First-principles data

Task: estimate the r2SCAN+D3(BJ)-ATM result for orthorhombic AgMo6(010) in Fmmm, no. 69 (d_slab = 11.0 Å).
Answer: electronic density of states near the Fermi level (within about 0.2 eV) 0.694 states/eV per atom

Q: What does optB88-vdW give for substitutional Ir on the Co site (IrCo) (6-fold site) in cubic Co7Hf4Ge6 in Im-3m, no. 229 (substituted fraction x = 1/14)?
A: The electronic density of states near the Fermi level (within about 0.4 eV) is 0.510 states/eV per atom.

Q: What does HSE give for a (110) surface slab of NiPt2Y3 (approx. thickness: 12 Å, orientation: {110} (parent cubic basis), substitution: Au for outermost Pt) (remark: doubtful)?
A: The vacuum work function is 3.16 eV.

Task: estimate the PBEsol+DMFT result for Co substituting for Ge in GeSb2Te4 in R3m (1 in 4).
Answer: largest lasting magnetic moment of any d shell in the paramagnetic regime 1.506 Bohr magnetons and maximum equal-time d-shell moment 1.765 Bohr magnetons

Q: What does r²SCAN give for a neutral Nb monovacancy (v(Nb)) (site 3 of 3) in trigonal VNb3TaN5 in P3m1, no. 156 (calculated in a cell of 40 atoms)?
A: The mean outward relaxation of the nearest neighbours around the defect is 0.068 angstrom and the largest atomic shift in the host crystal is 0.162 angstrom.

Q: What does GGA-PBEsol give for monoclinic AlNi4Fe(100) in C2/m, no. 12 (d_slab = 3.8 Å)?
A: The vacuum work function is 4.56 eV.

Q: What does r²SCAN give for tetragonal InPt2Sc3(101) in P4/mmm, no. 123 (d_slab = 12.6 Å)?
A: The mean NN distance is 2.752 angstrom, the z_max − z_min of the slab's atomic positions is 11.30 angstrom and the separation of the closest pair of atoms is 2.578 angstrom.

Task: estimate the HSE result for a (110) surface slab of ZnAu2Ni (thickness ≈ 8 Å, Ag substituted for the outermost Au).
Answer: calculated E_gap 0.00 eV

Q: What does AM05 give for cubic Y3MgN in Pm-3m, no. 221?
A: The electronic density of states near the Fermi level (within about 0.4 eV) is 0.912 states/eV per atom.

Task: estimate the PET-OMAD-S (machine-learned potential) result for tetragonal Ga2PdIrLa in P4/nmm, no. 129 (remark: doubtful: it relaxed to a cell whose proportions differ from the given one's by over 8%).
Answer: polycrystalline shear modulus in the Voigt-Reuss-Hill approximation 9.01 GPa, E_VRH 26.35 GPa, C11 123.8 GPa, C12 102.8 GPa, C13 114.1 GPa and C33 149.0 GPa

Q: What does HSE give for a neutral Ge monovacancy (VGe) (4-fold site) in tetragonal PtCu4Ca2Ge3 in P-4m2, no. 115 (30-atom cell, chemical potentials of the pure elements) (remark: doubtful: it includes the strain energy of another functional's geometry)?
A: The energy of formation is 1.45 eV.

Q: What does SevenNet-l3i5 (machine-learned potential) give for monoclinic InBi2S4Cl in C2/m, no. 12?
A: The cell volume per atom is 25.9 Å^3/atom.

Task: estimate the r²SCAN result for Ru substituting for Nb in A15 Nb3Si in Pm-3n (1 in 24).
Answer: lattice constant a 5.080 angstrom, doped-site bond distance d_avg, averaged over the 14 nearest neighbours 2.941 angstrom and per-atom volume change ΔV/V_0 -1.049 %

Q: What does r²SCAN give for substitutional In on the Sn site (InSn) (next to 1 C) in triclinic Sn3Si5C2Ge6 in P1, no. 1 (substituted fraction x = 1/6)?
A: The calculated energy gap between occupied and unoccupied states is 0.000 eV.

Task: estimate the r²SCAN result for monoclinic Ga5InP2As4 in Cm, no. 8.
Answer: lattice constant a 14.89 angstrom, b-axis lattice constant 3.990 angstrom and c-axis lattice parameter 9.564 angstrom

Task: estimate the OFR2 result for orthorhombic GdSr2O4 in Pbam, no. 55.
Answer: electronic density of states near the Fermi level (within about 0.4 eV) 0.389 states/eV per atom and maximum local spin moment 6.477 Bohr magnetons

Q: What does HSE give for trigonal Al4N2PAs(11-20) in P3m1, no. 156 (d_slab = 3.5 Å)?
A: The calculated min. direct gap is 3.474 eV.

Q: What does r2SCAN+D3(BJ)-ATM give for Ag2CdSnS2Se2 in Fmm2?
A: The E_form is -0.44 eV/atom.

Task: estimate the PBEsol+DMFT result for tetragonal Al3Co4Ta in I4/mmm, no. 139.
Answer: largest lasting magnetic moment of any d shell in the paramagnetic regime 0.335 Bohr magnetons and maximum equal-time d-shell moment 1.390 Bohr magnetons

Task: estimate the sX-LDA result for NaCl-type lithium iodide(110) (d_slab = 8.4 Å).
Answer: ionization energy 6.63 eV
When LiI (Fm-3m) is measured, the ionisation energy is 7.3 eV (photoemission threshold).

Task: estimate the r²SCAN result for substitutional Hg on the Al site (HgAl) in orthorhombic magnesium aluminate in Cmcm, no. 63 (substituted fraction x = 1/12).
Answer: total spin magnetic moment of the cell 1 Bohr magnetons and maximum local spin moment 0.240 Bohr magnetons

Task: estimate the PET-MAD-S 1.6 (machine-learned potential) result for Ca2PoTe in P4/mmm.
Answer: Debye temperature from elastic constants 229.3 K

Q: What does r2SCAN+rVV10 give for an isolated sheet of monoclinic Bi2ScSbTe6 in Pm, no. 6 (1-layer slab) (remark: doubtful: it includes the strain energy of another functional's geometry)?
A: The E_form is -0.46 eV/atom.

Q: What does revTPSS give for rhombohedral ZnK4P2 in R-3m, no. 166?
A: The cell volume per atom is 34.1 Å^3/atom.
Measurements on it find a volume of 34.53 Å³/atom (diffraction).

Q: What does PET-OMat-S (machine-learned potential) give for a neutral Ge monovacancy (VGe) in trigonal Sn2GeSi in P-3m1, no. 164 (32-atom cell, chemical potentials of the pure elements)?
A: The energy of formation is 0.09 eV.

Task: estimate the r2SCAN+rVV10 result for tetragonal CuCo4(110) in I4/m, no. 87 (d_slab = 11.7 Å).
Answer: vacuum work function 4.40 eV

Task: estimate the r²SCAN result for orthorhombic Rh3Ta2(010) in Fdd2, no. 43 (d_slab = 6.6 Å).
Answer: electronic density of states near the Fermi level (within about 0.2 eV) 0.887 states/eV per atom

Task: estimate the r2SCAN+rVV10 result for orthorhombic VMnHf6N2 in Amm2, no. 38.
Answer: cell volume per atom 16.4 Å^3/atom

Q: What does HSE give for orthorhombic In3PAs2 in Imm2, no. 44?
A: The calculated min. direct gap is 0.687 eV.
In experiments on In3PAs2 (alloy, F-43m), the band gap is 0.7 eV (0 K, transmission edge and photoluminescence).

Q: What does HSE give for monoclinic In2Ag4Au3(001) in C2/m, no. 12 (d_slab = 8.2 Å)?
A: The vacuum work function is 4.49 eV.

Q: What does BEEF-vdW give for orthorhombic Ag5Mg5SrBa in Pmmm, no. 47?
A: The E_form is -0.22 eV/atom.

Task: estimate the HSE06+D3(BJ) result for triclinic Se5S3 in P1, no. 1 (remark: doubtful).
Answer: hole effective mass m_h* harmonically averaged over directions 0.342 m0